FeNiS4 (space group P2/m) (+1% uniaxial strain along [100]) was studied in LDA, where its lattice constant a equals 4.490 Å, its lattice constant b equals 3.374 Å, its lattice constant c equals 5.355 Å, its density equals 4.972 g/cm³, its mean distance to the nearest neighbour equals 2.186 Å and its shortest distance from S to its first shell of neighbours equals 2.114 Å.
Within PBE0, manganic chloride (MnCl3) (space group #153) (remark: not the ground state) is found to have a theoretical band gap of 2.29 eV.
In experiments on unstrained GeO2 (P42/mnm), the volume is 9.26 Å³/atom (diffraction). Within r2SCAN, rutile germanium(IV) oxide (space group #136) (-1% biaxial strain in the (001) plane) is found to have a volume of 9.2 Å³ per atom.
Within PET-OMAD-S (machine-learned potential), Zn2SSe (space group P4/mmm) is found to have a shear modulus (Hill average) of 42.79 GPa, a Young's modulus (Hill average) of 110.1 GPa, an elastic constant C11 of 141.9 GPa, an elastic constant C12 of 58.92 GPa, an elastic constant C13 of 55.85 GPa and an elastic constant C33 of 147.4 GPa.
HfPtS2Se2 (space group P2/m) was studied in r²SCAN+D3(BJ)-ATM, where its volume equals 22.6 Å³ per atom.
In experiments on ZnO (P63mc), the shear modulus is 44.3 GPa, the transverse speed of sound is 2.945 km/s (single crystal, thickness shear mode) and the Debye temperature is 440 K (calorimetric, adiabatic calorimetry below 20 K). In experiments on ZnO (wurtzite, P63mc), the Young's modulus is 124 GPa. rock-salt zinc monoxide was studied in PBEsol, where its shear modulus (Hill average) equals 69.22 GPa, its Young's modulus (Hill average) equals 184.9 GPa, its transverse speed of sound in a polycrystal equals 3.162 km/s and its elastic Debye temperature equals 494.3 K.
Within r2SCAN, As2BIn3P2 (space group #160) is found to have a volume of 23.5 Å³ per atom.
TiVCu3Cd3 (space group P4mm) (on the lattice of TiVCu3In3) was studied in PBE, where its magnetic moment equals 0.11 μB per atom.
Ag6InSi (space group P4/mmm) was studied in LDA, where its formation energy equals 0.03 eV per atom.
AuI6Rb2Sb (space group #123) was studied in MACE-MPA-0 (machine-learned potential) (remark: without LO-TO splitting), where its highest zone-center phonon equals 101 cm⁻¹.
Within PET-MAD-S 1.6 (machine-learned potential), MoNbSi8W2 (space group #10) is found to have a shear modulus (Hill average) of 168.8 GPa and a Young's modulus (Hill average) of 388.8 GPa.
Within SevenNet-0 (machine-learned potential), BaCaO6Ti2 (space group #225) is found to have a formation energy of -3.11 eV per atom.
HfSSe (space group #10) (+2.25% biaxial strain in the (100) plane) was studied in PBE+D3(BJ), where its lattice constant a equals 5.887 Å, its lattice constant b equals 3.744 Å, its lattice constant c equals 6.470 Å, its density equals 6.745 g/cm³, its mean distance to the nearest neighbour equals 2.601 Å and its shortest distance from S to its first shell of neighbours equals 2.561 Å.
Within PBEsol, B2NP (space group #8) (-1.5% biaxial strain in the (001) plane) is found to have a hole mass (harmonic mean over directions) of 0.382 m_e, an energy relative to the unstrained cell of 6.719 meV/atom and a mean in-plane stress, positive in tension of -8.283 GPa.
Within r2SCAN, vanadium(III) nitride (VN) (space group #186) (remark: doubtful: it includes the strain energy of another functional's geometry) is found to have an energy relative to the WC type structure of 393.1 meV/atom.
defect chalcopyrite cadmium aluminum selenide (+1.6% biaxial strain in the (001) plane) was studied in PBEsol, where its lowest optical phonon at the zone centre (negative if imaginary) equals 63.99 cm⁻¹, its mean electronic relative permittivity equals 6.445 and its long-wavelength refractive index (mean over directions) equals 2.539.
CdMg4O5 (space group #166) was studied in MACE-MPA-0 (machine-learned potential) (remark: without LO-TO splitting), where its highest zone-center phonon equals 574 cm⁻¹.
Nb3TaTe8 (space group #10) was studied in PBE (remark: doubtful: it includes the strain energy of another functional's geometry), where its formation energy equals -0.35 eV per atom.
Within PET-OMat-S (machine-learned potential), NbPtNi2Si4 (space group Pm) is found to have a lowest optical phonon at the zone centre (negative if imaginary) of 81.62 cm⁻¹.
HfNb2O8Zr (space group #25) (+2.25% biaxial strain in the (001) plane) was studied in PBE, where its longest distance from Nb to its first shell of neighbours equals 2.066 Å and its strain normal to the (001) plane equals -1.050 %.
SiSn (space group #69) (-3.6% biaxial strain in the (010) plane) was studied in GFN1-xTB (tight binding) (remark: doubtful: it relaxed to a cell whose proportions differ from the given one's by over 8%; without LO-TO splitting), where its highest zone-center phonon equals 531 cm⁻¹.
FeNi6Os (space group #12) (-3% biaxial strain in the (001) plane) was studied in PBE, where its longest distance from Os to its first shell of neighbours equals 2.587 Å and its strain normal to the (001) plane equals 3.038 %.
Within r2SCAN, HfO6Sr2Zr (space group #38) is found to have an electron effective mass of 0.72 electron masses.
BInN2 (space group #156) was studied in r²SCAN+rVV10, where its volume equals 13.0 Å³ per atom.
Within PBE+D3(BJ), InSbCl3I3 (space group P3) is found to have a lowest optical phonon at the zone centre (negative if imaginary) of 48.61 cm⁻¹, a mean electronic relative permittivity of 5.079 and a long-wavelength refractive index (mean over directions) of 2.254.
VAlS3 (space group R32) was studied in PBEsol (remark: doubtful), where its largest spin moment on one atom equals 1.613 μB.
GeSi2Sn (space group #25) was studied in WC, where its volume equals 23.9 Å³ per atom.
Within optB86b-vdW, Hf3ZrS6Se2 (space group Pm) is found to have a theoretical smallest direct gap of 0.649 eV.
CHfPbSn (space group #156) was studied in PBE, where its density of states within about 0.2 eV of the Fermi level equals 0.583 states/eV per atom.
In experiments on unstrained Li3AlH6 (R-3), the highest zone-centre phonon is 1604 cm⁻¹ (Raman). Within PBEsol, α-trilithium hexahydroaluminate (+3% uniaxial strain along [0001], other dimensions held) (remark: without LO-TO splitting) is found to have a highest zone-center phonon of 1596 cm⁻¹.
Experiment gives unstrained In2Se3 (β, R-3m) a band gap of 1.31 eV. beta-indium sesquiselenide (space group #166) (+3% biaxial strain in the (0001) plane, other dimensions held) was studied in PBE+D3(BJ), where its theoretical band gap equals 0.00 eV.
A sheet of zinc(II) chloride (ZnCl2) (+2% biaxial strain in its plane) was studied in PBE, where its energy relative to the unstrained cell equals 4.254 meV/atom and its mean in-plane stress, positive in tension equals 1.039 N/m.